| Compound | Space group | Case | Functional | Result | lab value |
|---|---|---|---|---|---|
| GaAgO$_2$ | Pna2$_1$, orthorhombic | - | HSE06 | net moment 0.00 μB per atom | - |
| ZnHgCsF$_6$ | P4$_2$/mmc, tetragonal | - | r²SCAN | energy of formation -2.07 eV per atom | - |
| Al$_4$Y$_2$Ba$_6$O$_{15}$ | P2/c, monoclinic | - | r²SCAN | energy of formation -3.33 eV per atom | - |
| LaBO$_3$ | Cmcm, orthorhombic | - | Slack's formula on r2SCAN's elastic constants | lattice thermal conductivity at 300 K by Slack's formula 1.4 W/(m K) | - |
| (11-28)-oriented ordered W$_{0.5}$Mo$_{0.5}$S$_2$ surface | P-6m2, hexagonal | - | r2SCAN+rVV10 | surface energy 1.36 J/m² | - |
| MgBeMn2Ga4Mo3O16 | P3m1 | temperature: 300 | Boltzmann equation in r2SCAN | mean width of the phonons, as a share of their frequency, at 300 K by the Boltzmann equation in r2SCAN 1.38 %; share of the lattice thermal conductivity that is tunnelling between modes at 300 K by the Boltzmann equation in r2SCAN 3.81 % | - |
| GaAl3N4 | P-43m | temperature: 300, grain: 20 | Boltzmann equation in PET-MAD, on a structure that the potential relaxed and DFT didn't | share of the lattice thermal conductivity that is tunnelling between modes at 300 K by the Boltzmann equation in a learned potential 0.80 %; share of the heat-carrying phonons' scattering that is by four-phonon collisions at 300 K by the Boltzmann equation in a learned potential 1.7 %; free path beyond which half of the heat is carried at 300 K by the Boltzmann equation in a learned potential 218.1 nm; lattice thermal conductivity along a at 300 K by the Boltzmann equation in a learned potential 119.24 W/(m K); lattice thermal conductivity along b at 300 K by the Boltzmann equation in a learned potential 119.24 W/(m K); lattice thermal conductivity along c at 300 K by the Boltzmann equation in a learned potential 119.24 W/(m K) | - |
| SnCa$_4$Te$_5$ | I4/m, tetragonal | - | HSE06 | theoretical band gap 1.66 eV | - |
| ε-MoO$_3$ | - | - | HSE06 | theoretical least direct gap 4.23 eV | MoO3 (orthorhombic alpha-MoO3, Pnma): smallest direct gap = 3.2 eV (nanostructure, diffuse reflectance spectroscopy) |
| MoIn$_2$S$_2$ | P6$_3$/mmc, hexagonal | - | vdW-DF-cx | energy of formation -0.52 eV per atom | - |
| (110)-oriented BC$_2$P surface | Pna2$_1$, orthorhombic | - | r²SCAN | surface energy 2.43 J/m² | - |
| VO$_2$H | R3m, rhombohedral | - | HSE06 | theoretical band gap 2.84 eV | - |
| Pd$_2$CoFe | P4/mmm, tetragonal | - | GGA-PBEsol | phonon-limited resistivity at 300 K along the best direction 2.61 μΩ cm; mean spin polarisation of a current that phonons alone scatter 92 %; size of the mean spin polarisation of a current that phonons alone scatter 92 %; largest spin polarisation along any direction of a current that phonons alone scatter 95 % | - |
| La2Sn2O7 | Fd-3m | - | r²SCAN | lattice thermal conductivity along a at 300 K by the Boltzmann equation in r2SCAN 7.41 W/(m K); lattice thermal conductivity along b at 300 K by the Boltzmann equation in r2SCAN 7.41 W/(m K); lattice thermal conductivity along c at 300 K by the Boltzmann equation in r2SCAN 7.41 W/(m K); free path beyond which half of the heat is carried at 300 K by the Boltzmann equation in r2SCAN 125.2 nm; mean lattice thermal conductivity with one isotope of each element at 300 K by the Boltzmann equation in r2SCAN 7.43 W/(m K); share of the heat-carrying phonons' scattering that is by four-phonon collisions at 300 K by the Boltzmann equation in r2SCAN 5.6 % | - |
| HfTa11C6 | P31m | - | HSE06, intrinsic part, bands filled at 300 K | spin Hall conductivity in HSE06 -1264 ħ/e S/cm | - |
| In$_2$ZnSeS$_3$ | P2/m, monoclinic | - | evGW0 from r2SCAN | least direct gap by evGW0 2.68 eV | - |
| GeClF | Pnma, orthorhombic | - | r2SCAN+D4 | theoretical band gap 3.69 eV | - |
| (100)-oriented Mo$_3$C$_2$ surface | Pnnm, orthorhombic | - | r²SCAN | work function 4.02 eV | - |
| Mg$_2$AcSi$_2$ | P4/mmm, tetragonal | spin-orbit: if heavy | the bands' velocities (r2SCAN, with PBEsol's spin-orbit correction) | plasma energy in r2SCAN, with any correction for spin-orbit coupling 3.89 eV | - |
| WZn$_3$N$_4$ | P-43m, cubic | temperature: 300 | r²SCAN | lattice thermal conductivity along c at 300 K by the Boltzmann equation in r2SCAN 42.04 W/(m K) | - |
| (103)-oriented ZnMg$_2$O$_3$ surface | Immm, orthorhombic | - | r²SCAN | ionization potential 5.03 eV | - |
| TmLa$_3$ | Pm-3m, cubic | - | r2SCAN, quasi-harmonic to first order | mean linear thermal expansion at 300 K by r2SCAN 7.3 10⁻⁶/K; mean linear thermal expansion from 300 to 1000 K by r2SCAN 8.0 10⁻⁶/K; mean Grüneisen parameter at 300 K by r2SCAN 0.51; thermal pressure coefficient at 300 K by r2SCAN 0.61 MPa/K | - |
| ZnCo3Te4 | P-43m | - | r²SCAN | shear modulus 22 GPa; Young's modulus 57 GPa | - |
| V$_3$HfO$_8$ | Pc, monoclinic | temperature: 300 | HSE06 | share of the heat-carrying phonons' scattering that is by four-phonon collisions at 300 K by the Boltzmann equation in HSE06 5.2 %; free path beyond which half of the heat is carried at 300 K by the Boltzmann equation in HSE06 27.6 nm | - |